Computed values

Formula & Space group & System & Method & Result & expt. \\
\hline
V$_2$CuAl & P4/mmm & - & HISS & electronic density of states near the Fermi level (within about 0.4 eV) 0.596 states/eV per atom & - \\
D019 Fe3Ge & P63/mmc & - & DFT (LDA) & electronic density of states near the Fermi level (within about 0.4 eV) 1.047 states/eV per atom; spin polarization P close to the Fermi level -21.07 %; maximum spin magnetic moment on a single atom 1.907 Bohr magnetons & ordered moment 2 μB (hexagonal kagome, Mn3Sn type, for Fe) \\
YbPdPb & P$\bar{6}$2m & - & HSE12s & electronic density of states near the Fermi level (within about 0.4 eV) 0.377 states/eV per atom & - \\
HfNi$_{12}$Al$_3$ & P4/mmm & Ag substituting for Ni (AgNi) (site 3 of 5), 2.08% Ag substitution & DFT (r2SCAN) & electronic density of states near the Fermi level (within about 0.4 eV) 0.590 states/eV per atom; spin polarization P close to the Fermi level -41.60 %; cell spin magnetic moment 9.001 Bohr magnetons; maximum spin magnetic moment on a single atom 0.400 Bohr magnetons & - \\
HfCu$_4$Zn & F$\bar{4}$3m & Ti substituting for Hf (TiHf), 1-in-4 replacement & r²SCAN+SOC & electronic density of states near the Fermi level (within about 0.4 eV) 0.327 states/eV per atom & - \\
BaCoSi & P4/nmm & neutral Ba vacancy, 24-atom cell & DFT (r2SCAN) & electronic density of states near the Fermi level (within about 0.4 eV) 0.599 states/eV per atom; spin polarization P close to the Fermi level -0.73 %; maximum spin magnetic moment on a single atom 0.079 Bohr magnetons & - \\
HfTiSb & P4/nmm & Bi substituting for Sb (BiSb), 1-in-8 replacement & DFT (r2SCAN) & electronic density of states near the Fermi level (within about 0.4 eV) 0.591 states/eV per atom & - \\
tetragonal germanium monophosphide & - & neutral H in an interstitial position (H$_{i}$), supercell size: 32 atoms & DFT (LDA) & electronic density of states near the Fermi level (within about 0.4 eV) 0.255 states/eV per atom & - \\